Computed values

PBEsol predicts that CsCl-type RuSi [Pm-3m] (+3% biaxial strain in the (110) plane, other dimensions held) has a calculated E_g of 0.00 eV. In experiments on unstrained RuSi (P213), the band gap is 0.26 eV (electrical transport).
PBE predicts that TaNb5P6 [Imm2] (-1.2% biaxial strain in the (010) plane) has a N(E) within ~0.4 eV of E_F of 0.245 states/eV per atom, a ΔE vs. the undeformed cell of 4.709 meV/atom and a mean biaxial stress (tension positive) of -3.844 GPa.
r²SCAN+rVV10 predicts that ordered In2S1.5Te1.5 [C2/m] (+2% biaxial strain in the (100) plane) (remark: doubtful) has a N(E) within ~0.2 eV of E_F of 0.107 states/eV per atom.
PBEsol predicts that RbKS3 [Cmc21] (+1.5% uniaxial strain along [001]) has a calculated E_g of 1.30 eV.
PBEsol gives Ba2Fe2OS2F2 [I4/mmm] (-3.6% uniaxial strain along [001]) a magnetization M of 0.84 μB/atom.
LDA gives ordered Mg0.5Zn0.5F2 [Cmmm] (-1.6% uniaxial strain along [010]) a min. optical phonon freq. at Γ (imag. as negative) of 40.46 1/cm.
optB88-vdW gives Sc5Si3 [P63/mcm] (remark: doubtful: it includes the strain energy of another functional's geometry) a ΔE_f of -0.77 eV per atom. As measured, it has a formation enthalpy of -719.1 kJ/mol (solute-solvent drop calorimetry at 1473 K).
PET-MAD-S 1.6 (machine-learned potential) gives Be3Cd4SeTe6 [Cm] a bulk modulus B_0 of 45 GPa.